| compound | space group | system | functional | remark | result | measured |
|---|---|---|---|---|---|---|
| cubic lithium magnesium copper germanide Li$_7$MgCu$_4$Ge$_4$ | P-43m, No. 215 | - | r²SCAN+rVV10 | - | shear modulus μ 47 GPa; Young's modulus 116 GPa | - |
| MnFeSi4 | Cmce | - | r2SCAN meta-GGA | - | ΔE$_f$ -0.24 eV/atom | - |
| monoclinic MnPo$_7$O$_{16}$ | C2, No. 5 | - | HSE06 hybrid DFT | - | calculated VBM–CBM gap 2.44 eV | - |
| tetragonal ordered CdSe$_{0.5}$S$_{0.5}$ (001) surface | P-4m2, No. 115 | - | r2SCAN meta-GGA | - | surface formation energy 0.54 J/m2 | - |
| cubic lithium platinum germanide Li$_2$PtGe | F-43m, No. 216 | - | r2SCAN meta-GGA | - | shear modulus μ 42 GPa; Young's modulus 110 GPa | - |
| rhombohedral tantalum disulfide | R3m, No. 160 | - | r²SCAN, from the Fermi surface | - | direction-averaged plasma frequency 3.83 eV | TaS2 (P63/mmc): plasma energy = 2.98 eV (roughly, in the basal plane, from the integrated optical conductivity, on a single crystal) |
| monoclinic rubidium copper oxide Rb$_3$CuO$_2$ | P2$_1$/c, No. 14 | - | r²SCAN+U | - | atomic volume 23.5 A^3/atom | volume = 23.79 Å³/atom (diffraction) |
| monoclinic lanthanum bismuth oxide LaBiO$_4$ (11-1) surface | C2/c, No. 15 | - | r2SCAN meta-GGA | may be polar | surface formation energy 0.97 J/m2 | - |
| orthorhombic ordered Na$_{1.5}$Li$_{1.5}$As | Cmce, No. 64 | - | r2SCAN meta-GGA | - | compression modulus 30 GPa | - |
| tetragonal lithium calcium nickel nitride LiCa$_2$NiN$_2$ | P-4m2, No. 115 | - | r2SCAN meta-GGA | the magnetic order is undecided | maximum atomic magnetic moment μ$_{max}$ 0.73 Bohr magnetons; magnetization 0.13 T; magnitude of the spin polarization at the Fermi level 73 %; energy of the lowest non-ferromagnetic order relative to the ferromagnetic state 0.0 meV per magnetic atom | - |
| Li2ZnSnTe4 | I-4 | - | r²SCAN+rVV10 | - | crystal density 4.75 g cm⁻³; formation energy ΔE$_{cp}$ relative to the most competing phases 2 meV per atom; cohesive energy 2.95 eV/atom | - |
| trigonal NiPtSe$_2$Br$_2$ | P-3m1, No. 164 | temperature: 300, mass of: Ni, mass: 193.2 | Boltzmann equation in r²SCAN+rVV10, with Ni's mass set to 193.2 | without scattering by spins | b-direction κ$_{ph}$ at room temperature from the Peierls–Boltzmann equation at the r²SCAN level, with one element assigned a different atomic mass 21.62 W m⁻¹ K⁻¹; phonon thermal conductivity in the c direction at room temperature from the BTE with r2SCAN force constants and one element assigned a different mass 0.57 W m⁻¹ K⁻¹ | - |
| rhombohedral calcium aluminum antimonide CaAl$_2$Sb$_2$ | R-3m, No. 166 | - | r²SCAN+rVV10 | - | calculated VBM–CBM gap 0.09 eV | - |
| monoclinic thallium iron sulfide Tl$_3$FeS$_4$ | C2, No. 5 | - | r²SCANh | - | band gap calculated with the r2SCANh hybrid functional 1.72 eV; offset of the lowest direct bandgap above the fundamental bandgap with the r2SCANh hybrid functional 0.07 eV | - |
| rhombohedral TiSeS (01-12) surface | R3m, No. 160 | - | r²SCAN+rVV10 | - | surface formation energy 0.60 J/m2 | - |
| orthorhombic intermetallic TiNb$_3$ | Immm, No. 71 | spin-orbit: if heavy | linear response in r²SCAN | - | electron-phonon coupling constant λ 1.57 | - |
| orthorhombic CuNb$_2$HS$_4$ | Pmma, No. 51 | gap: HSE06, wavelength: 589, thickness: 30 | r²SCAN with independent particles and HSE06's gap, at long wavelengths | - | long-wavelength refractive index (IPA) 3.08; Δn(ω→0) in the IPA 0.395 | - |
| orthorhombic gallium monoxide | Pnnm, No. 58 | - | r²SCAN with independent particles and HSE06's gap, at 589 nm | - | birefringence at 589 nm (if below the direct band gap) 0.234; real part of the refractive index at 589 nm (provided the direct gap exceeds the photon energy) 2.07 | - |
| tetragonal intermetallic HfTaNi (201) surface | P4/mbm, No. 127 | non-spin-polarized | r2SCAN meta-GGA | - | vacuum work function 3.99 eV | - |
| monazite-type bismuth arsenate | - | - | r²SCAN+rVV10 | - | atomic volume 13.3 A^3/atom | volume = 13.35 Å³/atom (diffraction) |
| cubic intermetallic ZrRhBi (110) surface | F-43m, No. 216 | - | r2SCAN meta-GGA | - | ionisation energy 4.00 eV | - |
| orthorhombic intermetallic CaCu$_2$Ga (211) surface | Pnma, No. 62 | - | r2SCAN meta-GGA | - | vacuum work function 3.70 eV | - |
| orthorhombic intermetallic YMg$_4$Cu (230) surface | Cmmm, No. 65 | - | r2SCAN meta-GGA | - | vacuum work function 3.68 eV | - |
| LiBiO2 | Iba2 | (100) surface | r2SCAN meta-GGA | - | surface formation energy 0.08 J/m2 | - |